Simulation summary

r2SCAN+D4 gives dehydroxylated pyrophyllite (Al2Si4O11) a volume of 12.8 Å³/atom. In the lab, it shows a volume of 13.06 Å³/atom (diffraction).
RPBE predicts that the (01-18) surface plane of rhombohedral Hf4CN3 [R-3m] has an adsorption energy of CO by RPBE of -0.609 eV.
r2SCAN meta-GGA predicts that the (012) surface of MgNiAl4 [Pmma] (no spin) has a work function of 4.16 eV.
BEEF-vdW against the same mixture relaxed again gives cubic ZrRu3C [Pm-3m] (compare: mixture) an energy in BEEF-vdW above the mixture of its competing phases of 7 meV per atom.
r2SCAN meta-GGA gives triclinic Zr8SnSi7 [P-1] a volume of 18.3 Å³/atom.
r2SCAN, averaged at 300 K, over all directions gives tetragonal LiHgPS4 [I-4] a mean hole mass of 1.18 mₑ.
r2SCAN meta-GGA gives hexagonal Hf3Os3GeAs2 [P-62m] a formation energy of -0.67 eV/atom.
r2SCAN+rVV10 predicts that triclinic CaAs2P [P-1] has a formation energy of -0.71 eV/atom.